crystal, symmetry, case, method, average volume per atom [Å³ per atom], experiment
LaCuO3, R-3c, -, vdW-DF-cx, 11.5, volume 11.54 Å³/atom (diffraction)
intermetallic Ta4Mo3, P6/mmm, -, PET-MAD-S 1.6 (machine-learned potential), 17.2, -
intermetallic Ni4Cu3, I4/mmm, -0.75% (001) biaxial strain, r2SCAN, 10.8, -
Cs1 K2 Pt2 Rb1 Te4, C2, -1% (010) biaxial strain, r2SCAN, 34.7, -
Hf3Co2Ru2Si5 (hafnium cobalt ruthenium silicide), Pmm2, -, r2SCAN, 16.0, -
intermetallic NiAu5In4, C2/m, -, r²SCAN+rVV10, 20.0, -
intermetallic Au4AlGa, Pmc2_1, -, r2SCAN, 17.0, -
Pt1 S3 Se3 Sn2, P3m1, uniaxially strained by +1% along [1-100], r²SCAN+D3(BJ), 23.1, -